Calculated properties

Crystal	Symmetry	Case	Theory	Remark	Computed band gap [eV]	experiment
hexagonal La2O3	#164	-	revPBE	-	3.84	band gap 6.0 eV (approximate)
(11-20)-oriented ordered Ge0.75Si0.25 surface	#156	slab thickness 12.0 Å, H-passivated	PBE	-	0.89	-
Li8HfO6	#148	-	PBE	-	5.56	-
TiSi4C5	#8	-	HSE06	-	1.82	-
Pb2Be2MgS5	#12	-	PBE	-	0.49	-
ScHO2	#36	-	HSEsol	-	6.22	-
Hf2Al3	#43	-	r²SCAN+rVV10	-	0.00	-
ordered CsBr0.25Cl0.75	#229	-	HSE06@PBE	-	6.33	-
(0001)-oriented LuOF surface	#166	slab thickness = 12.4 Å	HSE06@PBE	-	6.14	-
Al2GaP2As	P3m1	(11-20) surface, 3.9 Å film	PBEsol	-	1.93	-
(100)-oriented Hf5ZrN6 surface	#12	slab thickness = 13.5 Å	r2SCAN	-	0.00	-
corundum (Al2O3)	-	(0001)-oriented surface, slab thickness = 8.8 Å	PBE	-	4.68	bulk Al2O3 (hR10, R-3c): band gap 8.7 eV (ceramic, >99% purity)
(001)-oriented cubic Na3SbS4 surface	-	slab thickness = 7.1 Å	HSE06@PBE	-	3.31	-
ordered Sr0.5Ca0.5Si2	#13	-	PBE+D3(BJ)	-	0.00	-
TiW	Cmmm	(010) surface, 11.4 Å film	PBE+rVV10L	-	0.00	-
(11-20)-oriented InAlO3 surface	#160	slab thickness = 9.8 Å	HSEsol	-	2.71	-
Li4Si3GeO10	P1	-	LAK	-	5.37	-
(0001)-oriented α-quartz SiO2 surface	#154	slab thickness = 5.5 Å	HSEsol	-	5.01	bulk SiO2 (quartz, P3121): band gap 9.0 eV (approximate)
rock-salt KCl	-	-	PBE0@PBE	-	7.37	band gap 8.7 eV (rock salt, mostly low-temperature values)
(001)-oriented SrCuO2 surface	#63	slab thickness = 6.0 Å	optB86b-vdW	-	0.00	SrCuO2 (Cmcm): optical gap 1.42 eV (roughly, for light polarised along the Cu–O chains, at 300 K, by optical absorption and photoreflectance, on a single crystal)
ZrB2	-	slab model of the (11-20) surface, approx. thickness 8 Å, Sc instead of the outermost Zr	WC	-	0.00	-
InAl2N3	#36	-	PBE0@PBE	-	4.13	-
LiAlO2	#92	-	PBE	-	4.70	-
(11-20)-oriented ordered Cd0.5Hg0.5S0.5Se0.5 surface	#160	slab thickness = 6.4 Å	HSEsol	-	1.96	-
(110)-oriented AlN surface	#225	slab thickness = 10.0 Å	HSE06	-	2.33	bulk AlN (hexagonal, P63mc): band gap 6.0 eV
Hf2ZrMoC4	C2/m	-	PBE	-	0.00	-
BiSbTe3	#160	-	HSEsol	-	0.51	-
Cs3Rb3Cl3IBr2	#35	-	PBEsol	-	4.11	-
YScN2	-	slab model of the (100) surface, slab thickness ca. 8 Å, Miller indices {110} referred to the underlying cubic lattice	PBE	doubtful: the gap is so narrow that the bands may be crossed or inverted	0.03	-
ordered AlTe0.5Se0.5	#160	-	HSEsol	-	1.38	-
(010)-oriented ordered Co2Hf0.5Zr0.5Si2 surface	#12	slab thickness = 5.5 Å	r2SCAN	-	0.00	-
ordered Mg0.5Zn0.5S0.5Se0.5	#160	-	HSE06@PBE	-	2.72	-